Computed values

Task: estimate the r²SCAN result for monoclinic Er₂OS₂ (P2₁/c) (remark: 4f levels left out).
Answer: theoretical band gap 3.0 eV

Q: What does an optimally tuned hybrid with spin-orbit coupling give for InTeI (P3m1)?
A: The theoretical band gap is 2.2 eV.

Q: What does r²SCAN give for orthorhombic NiP₃Si₂ (Cmc2₁)?
A: The theoretical band gap is 0.0 eV.

Q: What does r²SCAN give for orthorhombic Au₂Sr (Imma)?
A: The theoretical band gap is 0.0 eV.

As measured, CdP2Sn (chalcopyrite, I-42d) has a band gap of 1.17 eV (direct, lowest interband transition A).
Q: What does HSE give for orthorhombic CdP₂Sn (Pna2₁)?
A: The theoretical band gap is 1.3 eV.

Task: estimate the r²SCAN result for LiPtIn2 (Fm-3m).
Answer: theoretical band gap 0.0 eV

Task: estimate the HSE result for double perovskite Ba₂LuO₆Sb.
Answer: theoretical band gap 5.5 eV

Q: What does DD-r²SCANH with spin-orbit coupling give for SrLaBr5 (Cc)?
A: The theoretical band gap is 5.6 eV.

When GaNbO6Sr2 (I4/m) is measured, the band gap is 3.8 eV (powder, diffuse reflectance).
Task: estimate the DD-r²SCANH with spin-orbit coupling result for tetragonal GaNbO₆Sr₂ (I4/mmm).
Answer: theoretical band gap 5.4 eV

Task: estimate the r²SCAN result for hexagonal Ir₃NZr₅ (P6₃/mcm).
Answer: theoretical band gap 0.0 eV

When AgAlS2 (I-42d) is measured, the band gap is 3.13 eV (chalcopyrite).
Q: What does DD-r²SCANH with spin-orbit coupling give for chalcopyrite AgAlS₂?
A: The theoretical band gap is 3.8 eV.

Q: What does r²SCAN give for trigonal Mo₂Na₂O₉Ti (P3c1)?
A: The theoretical band gap is 2.5 eV.

Q: What does r²SCAN give for CsBH4 (P4/nmm)?
A: The theoretical band gap is 6.5 eV.

Task: estimate the HSE result for rhombohedral BaO₆PbSn₂ (R3).
Answer: theoretical band gap 3.8 eV

Q: What does HSE give for monoclinic Cl₁₃Hf₂Rb₅ (C2/m)?
A: The theoretical band gap is 4.4 eV.

Q: What does HSE give for trigonal CdInLiS₂ (P3m1)?
A: The theoretical band gap is 1.7 eV.